1. PbSi4C7 (P-6), at 1 GPa: PET-OMat-S+D3(BJ) (machine-learned potential) V/N 13 Å3/atom
2. SrCa6Ge (P4/mmm, no. 123): GGA-PBEsol density 2.369 g cm⁻³, mean distance to the closest neighbouring atom 3.476 angstrom, unit cell dimension a 5.170 angstrom, c-axis length 10.51 angstrom, average nearest-neighbor distance at the 12-coordinate Ge site 3.496 angstrom
3. 1T-PtSe2 (P-3m1): PBE+rVV10L calculated energy band gap 0.0 eV [measured: PtSe2 (1T, P-3m1): band gap 0.62 eV (film, bilayer, scanning tunneling spectroscopy)]
4. La2NiGe3 (P6/mmm, no. 191): GGA-PBE largest local spin magnetic moment μ_spin 0.000 Bohr magnetons
5. Ag2NiSi2O6 (Fdd2, no. 43): PBE+U V/N 14 Å3/atom
6. InGaAlAs3 (P3m1, no. 156): PW91 (remark: doubtful: the gap is so narrow that the bands may be crossed or inverted) calculated minimum direct band gap 0.034 eV
7. zinc-blende GaSb (F-43m), +2% uniaxial strain along [110]: DFT-LDA (remark: doubtful: the gap is so narrow that the bands may be crossed or inverted) calculated minimum direct band gap 0.059 eV [measured: unstrained GaSb (zinc blende, F-43m): band gap 0.72 eV (300 K, optical absorption)]
8. Co2SO4F2 (C2/c, no. 15): PBE+U formation energy from the elements -1.8 eV per atom
9. GaInPSb (Pmm2, no. 25), biaxial ε_∥ = -2%, (001) plane: r2SCAN0 calculated energy band gap 1.1 eV
10. CSi5N8 (I-4, no. 82): PET-OMat-S+D3(BJ) (machine-learned potential) bulk modulus B 274 GPa
11. Mn2CoO3 (P-3m1): GGA-PBE net magnetization 0.0 Bohr magnetons per atom
12. alpha-MoSi2, uniaxially strained by +1.2% along [001]: GGA-PBE unit cell dimension a 3.211 angstrom, c-axis length 7.969 angstrom, density 6.151 g cm⁻³, mean distance to the closest neighbouring atom 2.622 angstrom, minimum distance from Mo to its nearest neighbors 2.622 angstrom, longest center-to-vertex distance in the Mo coordination polyhedron 2.672 angstrom [measured: unstrained MoSi2 (I4/mmm): density 6.2 g/cm³ (pore-free); unstrained MoSi2 (MoSi2 type, I4/mmm): a = 3.203, c = 7.855 Å]